{"formula": "Y3Ru2Cd", "sg": "P4/mmm", "xc": "PBEsol", "density [g/cm³]": 7.651, "mean distance to the nearest neighbour [Å]": 2.948, "lattice constant a [Å]": 3.397, "lattice constant c [Å]": 10.94, "mean distance from the Cd site to its 14 nearest neighbours [Å]": 3.354}
{"formula": "Ti4CuGa", "sg": "No. 97", "xc": "PBEsol", "remark": "doubtful", "resistivity from phonons at 300 K (in the basal plane) [μΩ cm]": 187.9, "resistivity from phonons at 300 K (along c) [μΩ cm]": 72.43, "electron-phonon coupling constant λ": 0.689, "electrons' mean free path at 300 K [nm]": 1.414}
{"formula": "ZnO", "sg": "R3m", "case": "+4.5% uniaxial strain along [0001]", "measured": "unstrained ZnO (P63mc): band gap 3.37 eV (powder, 10 K, photoluminescence)", "xc": "DD-PBE0", "calculated band gap [eV]": 2.1}
{"formula": "K2Ca2BiAs", "sg": "No. 99", "case": "+0.75% biaxial strain in the (001) plane", "xc": "SevenNet-0 (machine-learned potential)", "volume [Å³/atom]": 38}